{"formula": "trigonal InGa3Al2N6", "sg": "No. 156", "case": "-2.25% biaxial strain parallel to (0001)", "xc": "PBEsol", "electron band mass [m0]": 0.22}
{"formula": "B2 PdCu", "sg": "No. 221", "case": "at 12 GPa", "xc": "r2SCAN", "calculated VBM–CBM gap [eV]": 0.0, "experiment": "PdCu (Pm-3m) at ambient pressure: band gap = 0 eV (metallic, no gap)"}
{"formula": "BiSc3N4", "sg": "C2/m", "xc": "PET-OMAD-S (machine-learned potential)", "formation energy [eV/atom]": -1.3}
{"formula": "CdIn2Se4", "sg": "P-42m", "case": "+0.5% biaxial strain in the (001) plane", "xc": "MACE-MPA-0 (machine-learned potential)", "V/N [A^3/atom]": 31}
{"formula": "rock-salt YN", "sg": "No. 225", "case": "under uniaxial strain of +1.6% in the [110] direction", "xc": "PET-OMat-S+D3(BJ) (machine-learned potential)", "remark": "without LO-TO splitting", "highest Γ-point phonon frequency [1/cm]": 210}
{"formula": "trigonal Ga2NP", "sg": "No. 164", "xc": "LDA", "calculated VBM–CBM gap [eV]": 0.0}
{"formula": "orthorhombic Cu2CoSnSe4", "sg": "No. 42", "case": "at 1.5 GPa", "xc": "HSEsol", "magnetic moment [Bohr magnetons per atom]": 0.0}
{"formula": "hexagonal WMoTe4", "sg": "No. 187", "xc": "r2SCAN+rVV10", "electron band mass [m0]": 0.47}
{"formula": "AgCu2Sn", "sg": "P3m1", "xc": "MACE-MPA-0 (machine-learned potential)", "bulk modulus K [GPa]": 70}
{"formula": "tetragonal HfSnO4", "sg": "No. 115", "xc": "PBE", "crystal density [g cm⁻³]": 8.585, "avg. NN distance r_NN [angstrom]": 2.054, "lattice parameter a [angstrom]": 3.598, "c-axis length [angstrom]": 5.396, "mean bond length between the Sn site and its 4 nearest neighbours [angstrom]": 2.060}
{"formula": "orthorhombic GaAl2As3", "sg": "No. 44", "case": "at 3 GPa", "xc": "GFN1-xTB (tight binding)", "V/N [A^3/atom]": 22}
{"formula": "CsI", "sg": "Fm-3m", "xc": "r2SCAN", "electron band mass [m0]": 0.36, "experiment": "CsI (CsCl type, Pm-3m): electron mass = 0.42 m_e (band mass, not polaron mass)"}
{"formula": "orthorhombic WMoO6", "sg": "No. 26", "xc": "HSE06@PBE", "calculated E_g^dir [eV]": 3.903}
{"formula": "WMoP2As2", "sg": "Cm", "case": "+2% uniaxial strain along [001]", "xc": "PBE", "DOS within ~0.2 eV of E_F [states/eV per atom]": 0.189}
{"formula": "hexagonal Ta2NbC3", "sg": "No. 187", "case": "under uniaxial strain of -3% in the [0001] direction", "xc": "PBEsol", "V/N [A^3/atom]": 13}
{"formula": "YMg3", "sg": "Fm-3m", "case": "at 3 GPa", "xc": "r2SCAN", "V/N [A^3/atom]": 23}
{"formula": "hexagonal BaS", "sg": "No. 194", "xc": "PBEsol", "lowest Γ-point phonon frequency excluding acoustic modes (imaginary reported as negative) [1/cm]": 50.70}
{"formula": "trigonal In6GaAlN8", "sg": "No. 156", "case": "+3% biaxial strain parallel to (0001)", "xc": "PBE+D3(BJ)", "calculated VBM–CBM gap [eV]": 0.4}
{"formula": "orthorhombic Sn2GeSi", "sg": "No. 25", "case": "+3% biaxial strain parallel to (001)", "xc": "GFN1-xTB (tight binding)", "V/N [A^3/atom]": 28}
{"formula": "tetragonal WGeSi", "sg": "No. 107", "xc": "PBEsol", "formation energy [eV/atom]": -0.2}
{"formula": "orthorhombic ZrNb2TiSi4", "sg": "No. 25", "case": "at 5 GPa", "xc": "PBE", "V/N [A^3/atom]": 16}
{"formula": "WMoS2Se2", "sg": "P3m1", "xc": "LDA", "average electronic part of the relative permittivity": 13.11, "n_∞ (orientational average)": 3.621}
{"formula": "CdHg3Se4", "sg": "P-43m", "case": "-1.5% biaxial strain in the (001) plane", "xc": "PBEsol", "strain energy per atom [meV per atom]": 1.556, "mean in-plane stress σ_∥ (positive = tensile) [GPa]": -0.587}
{"formula": "trigonal Zn6Se5Te", "sg": "No. 156", "xc": "r2SCAN", "direction-averaged hole mass m_h (harmonic mean) [m0]": 0.332}